compound & symmetry & system & observed & method & remark & volume per atom [Å^3/atom] \\
\hline
Al3N2As & I-4m2 & - & - & PET-OMAD-S (machine-learned potential) & - & 13.7 \\
Au₂SiSb & R3m & - & - & HISS+SOC & - & 20.4 \\
VRu₂Zn & P4/mmm & under uniaxial strain of -1.5% in the [110] direction & - & GGA-PBEsol & - & 13.1 \\
Sc₂SnO & R3̄m & - & - & GGA-PBEsol & - & 16.4 \\
LaAgAlIn & F-43m & - & - & GGA-PBEsol & - & 22.5 \\
Ta₂Co & I4/mcm & biaxially strained by +2% in the (110) plane & unstrained Ta2Co (I4/mcm): volume = 15.49 Å³/atom (diffraction) & r2SCAN+SOC & - & 15.5 \\
LaYCo & Immm & - & - & r2SCAN+rVV10 & - & 25.5 \\
Sr₂Cd₄AlInSi₂ & C2 & - & - & HSE & - & 24.1 \\
MgV₂O₆ (magnesium metavanadate) & C2/m & - & volume = 11.28 Å³/atom (diffraction) & PET-OMat-S (machine-learned potential) & - & 13.8 \\
CsRbLiAlH₆ & P3m1 & - & - & PET-MAD-S 1.6 (machine-learned potential) & - & 15.5 \\
NiAs-type magnesium selenide & - & biaxially strained by +3% in the (0001) plane & - & WC & - & 21.4 \\
Ba₃As₂P & P6̄2m & - & - & PET-OMAD-S+D3(BJ) (machine-learned potential) & - & 32.3 \\
MgSnTe2 & R-3m & - & - & HSE & - & 29.2 \\
L12 titanium trialuminide & Pm3̄m & - & - & vdW-DF3-opt1 & - & 15.4 \\
Ag2Sb & C2/c & - & - & GGA-PBEsol & - & 19.7 \\
IrZnCuGa & F4̄3m & - & - & GGA-PBEsol & - & 13.3 \\
BaMgTeSe & Pm & - & - & GGA-PBEsol & - & 29.8 \\
HfMoSn₂S₈ & C2/m & - & - & TM & - & 22.0 \\
Ti₃SnO₈ & C222 & - & - & GGA-PBEsol & - & 12.0 \\
V₈MoWAl₂ & I4/mmm & - & - & GGA-PBEsol & - & 13.7 \\
In₃AlPSb₃ & P3m1 & - & - & GGA-PBEsol & - & 30.8 \\
ZrTi5W2Zn4 & I4/mmm & - & - & r²SCAN & - & 16.1 \\
tau-manganese aluminum & - & under uniaxial strain of +0.5% in the [100] direction & - & HSE & doubtful & 15.3 \\
CsNaCdSe2 & I-4m2 & - & - & r²SCAN & - & 31.0 \\